Computed values

Compound & Space group & Functional & Formation energy [eV atom⁻¹] & expt. \\
\hline
Sn4Th & P4/mmm, tetragonal & r2SCAN meta-GGA & -0.3 & - \\
SbSiTe3 & P-31c & HSE06+D3 & -0.1 & - \\
AlHSeSi & P-3m1, trigonal & r2SCAN+rVV10 & -0.4 & - \\
CaIrO3-type Al2O3 & Cmcm & r2SCAN0 & -3.1 & Al2O3 (phase not stated): formation enthalpy = -1678.2 kJ/mol (298 K) \\
ScZrNbMoC4 & P3m1 & r2SCAN meta-GGA & -0.6 & - \\
Ho2O6S & C2/c, monoclinic & r2SCAN meta-GGA & -3.0 & - \\
B4MnNd & Pbam, orthorhombic & r2SCAN meta-GGA & -0.5 & - \\
LiSbSeTe & R3m, rhombohedral & r2SCAN meta-GGA & -0.6 & - \\
HfN2Zn & Pmc21, orthorhombic & DFT (PBEsol) & -1.0 & - \\
CdHgSb2 & P212121, orthorhombic & r2SCAN+rVV10 & 0.0 & - \\
Ga3H2O7Sc2 & P2/m, monoclinic & HSE06 hybrid DFT & -2.3 & - \\
InPSeSi & R3m, rhombohedral & r2SCAN+rVV10 & -0.3 & - \\
Co25Ni4 & I-43m, cubic & r2SCAN meta-GGA & 0.1 & - \\
MoO6Rh2 & P42/mnm, tetragonal & r2SCANh & -1.4 & - \\
orthorhombic CaGeO3 perovskite & - & HSE06 hybrid DFT & -2.3 & CaGeO3 (P-1): formation enthalpy = -1280 kJ/mol, or -2.66 eV/atom (298 K, thermochemical tables) \\
ScFeCo4ZnGa & I41md & DFT (PBEsol) & -0.2 & - \\
BaPdCu & P-6m2 & r2SCAN+rVV10 & -0.3 & - \\
AlNOZn & R3m, rhombohedral & r2SCAN meta-GGA & -1.7 & - \\
Li2PdSn & F-43m, cubic & r2SCAN+rVV10 & -0.6 & - \\
NiO4Sr3 & I4/mmm, tetragonal & r2SCAN+rVV10 & -2.5 & - \\
Gd8O48Sc8TeW7 & P1, triclinic & r2SCAN meta-GGA & -3.2 & - \\
BaCaCdSb2 & Cmc21, orthorhombic & r2SCAN+rVV10 & -1.0 & - \\
Au2Be & Pnnm, orthorhombic & r2SCAN meta-GGA & 0.0 & - \\
BKO2 & R-3c, rhombohedral & r2SCAN meta-GGA & -2.5 & formation enthalpy = -981.6 kJ/mol, or -2.543 eV/atom (298.15 K) \\